Simulation summary

h-BN, (0001) in-plane biaxial strain of -1.5%; HSE06@PBE; calculated band gap 4.9 eV [experiment: unstrained BN (hexagonal (hBN), P63/mmc): optical gap = 5.9 eV (electron energy loss spectroscopy)]
ReSSe (P-3m1); vdW-DF-cx; bulk modulus 56 GPa
wurtzite InP (P63mc), -1.6% uniaxial strain along [1-100]; Vashishta (force field) (remark: without LO-TO splitting); top optical phonon 360 cm⁻¹ [experiment: InP (F-43m): highest zone-centre phonon = 304 cm⁻¹ (at room temperature, by Raman scattering, on a single crystal)]
Hf2TaNbC4 (C2/m), (001) in-plane biaxial strain of -1.5%; r2SCAN; longest distance from Ta to its first shell of neighbours 2.251 Å; strain normal to the (001) plane 0.741 %
SnCd2S3 (I4/mmm); PET-OMAD-S (machine-learned potential); volume 21 Å³ per atom
BiSb (F-43m); PET-OMat-S (machine-learned potential); energy relative to the P2/m structure 253.2 meV/atom
InGa3PSb3 (R3m); r2SCAN (remark: doubtful); density of states within about 0.2 eV of the Fermi level 0.013 states/eV per atom
spinel Sn3N4 (Fd-3m); PET-MAD-S 1.6+D3(BJ) (machine-learned potential); bulk modulus 191 GPa [experiment: bulk modulus = 149 GPa (γ, spinel, equation of state)]
rutile TaO2 (P42/mnm), at 6 GPa; AM05; calculated band gap 0.0 eV [experiment: TaO2 (P42/mnm): band gap = 0.3 eV (film, spectroscopic ellipsometry)]
Cs2NaF3 (P-3m1); PBEsol (remark: doubtful); hole mass (harmonic mean over directions) 2.304 m_e
SrO, nanosheet; PBEsol; ionization potential 3.3 eV
orthorhombic ZnSiN2 (Pna21), +1% biaxial strain in the (001) plane, other dimensions held; PBEsol; hole mass (harmonic mean over directions) 1.143 m_e; energy relative to the unstrained cell 2.769 meV/atom; mean in-plane stress, positive in tension 4.885 GPa